DFT results

Q: What does HSE06 give for a neutral aluminum-on-silver antisite (site 4 of 4) in Ag2Al in Cm (36-atom supercell)?
A: The DOS within ~0.4 eV of E_F is 0.237 states/eV per atom.

Task: estimate the optB88-vdW result for indium substituting for chromium in beta-dichromium nitride in P-31m (substituted fraction x = 1/18) (remark: doubtful: it includes the strain energy of another functional's geometry).
Answer: substitution energy E_sub 2.93 eV

Task: estimate the rVV10 result for a neutral Se vacancy (site 4 of 4) in Ta3CrSe8 in P-6m2 (36-atom cell) (remark: not the ground state).
Answer: mean radial displacement of the defect's first coordination shell (positive outward) 0.449 Å and max. displacement of host atoms 1.645 Å

Task: estimate the MACE-MPA-0 (machine-learned potential) result for the neutral barium vacancy in Ba2LiOsO6 in Fm-3m (supercell size: 40 atoms, reference: pure elements).
Answer: formation energy E_f 6.21 eV

Q: What does r²SCAN give for a neutral Zr interstitial in HfZr2O in Pnna (32-atom cell)?
A: The max. displacement of host atoms is 0.488 Å.

Task: estimate the r2SCAN+SOC result for P substituting for C in HfRu3C in Pm-3m (1 in 8).
Answer: substitution energy E_sub 1.13 eV

Task: estimate the GGA-PBEsol result for iodine substituting for tellurium (5-fold site) in La4Te7 in Cmm2 (substituted fraction x = 1/21).
Answer: DOS within ~0.4 eV of E_F 0.190 states/eV per atom

Q: What does HSE06 give for hafnium substituting for titanium in TiNb2Ga4 in I4/mmm (substituted fraction x = 1/4)?
A: The DOS within ~0.4 eV of E_F is 0.265 states/eV per atom.

Task: estimate the PET-OMat-S (machine-learned potential) result for the (110) surface of Zr2Pt2GaBi in I-42d (slab thickness = 8.9 Å).
Answer: surface energy σ 1.42 J m-2

Task: estimate the r2SCAN+D3(BJ) result for neutral lithium at an interstitial site in Pt5S3Se6Te in P3m1 (supercell size: 45 atoms, reference: pure elements).
Answer: formation energy E_f -1.44 eV

Task: estimate the PET-MAD-S 1.6 (machine-learned potential) result for FrCsAu6Se4 in C2/m.
Answer: average volume per atom 31.2 A^3/atom

Task: estimate the GGA-PBEsol result for Al3PAsSb in C2221 (remark: doubtful).
Answer: direction-averaged optical dielectric constant 10.27 and static refractive index n(0) averaged over directions 3.205

Q: What does rev-vdW-DF2 give for the (10-10) surface of La3BiSe2 in P-3m1 (15.2 Å film)?
A: The DOS within ~0.2 eV of E_F is 0.652 states/eV per atom.

Q: What does r²SCAN give for CrPd4 in I4/m (remark: not the ground state)?
A: The a is 6.153 Å, the lattice parameter c is 3.918 Å, the volumetric mass density is 10.70 g/cm^3, the mean NN distance is 2.741 Å and the average distance d_avg from Pd to the 12 nearest atoms is 2.759 Å.

Task: estimate the GGA-PBEsol result for the (100) surface of Sn2HgBi2 in P4/mbm (slab thickness = 4.3 Å).
Answer: surface energy σ 0.32 J m-2

Task: estimate the r2SCAN+rVV10 result for the (100) surface of Ca2Cu2Sn in C2/c (slab thickness = 14.1 Å).
Answer: surface energy σ 1.05 J m-2

Task: estimate the HSE06+D3 result for a sheet of Bi4Sb2Se4Te5 in Cm (1 layer).
Answer: calculated minimum vertical band gap 1.444 eV

Task: estimate the r2SCAN+D3(BJ)-ATM result for the (001) surface of CsVSe2 in C2/c (slab thickness = 10.6 Å).
Answer: E_vac − E_VBM 3.97 eV

Task: estimate the r2SCAN+D3(BJ) result for As substituting for Se (site 2 of 2) in MgZnSe2 in Pmc21 (1 in 16).
Answer: substitution energy E_sub 2.65 eV

Q: What does MACE-MPA-0 (machine-learned potential) give for selenium substituting for phosphorus in La8As3P3N in R-3m (substituted fraction x = 1/6)?
A: The substitution energy E_sub is -0.93 eV.

Q: What does PET-OMat-S (machine-learned potential) give for zinc substituting for gold in BaAuCu in P-6m2 (substituted fraction x = 1/8)?
A: The substitution energy E_sub is 0.89 eV.

Experimentally, bulk Ag2CdGeS4 (Pna21) has a band gap of 2.32 eV (UV/vis/NIR diffuse reflectance).
Task: estimate the HSE12 result for the (100) surface of Ag2CdGeS4 in I-42m (slab thickness = 5.6 Å).
Answer: calculated minimum vertical band gap 2.603 eV

Q: What does LDA give for the (110) surface of Ca5Pd4Ag in P4/mmm (9.9 Å film) (remark: doubtful: it includes the strain energy of another functional's geometry)?
A: The surface energy σ is 0.88 J m-2.

Task: estimate the GGA-PBEsol result for Zn substituting for Ge in Fe3Ge in Fm-3m (1 in 8) (remark: doubtful: the average over energy may be far from the value at the Fermi level itself, and can even change the other way).
Answer: DOS within ~0.4 eV of E_F 0.932 states/eV per atom and spin polarization around the Fermi energy -3.37 %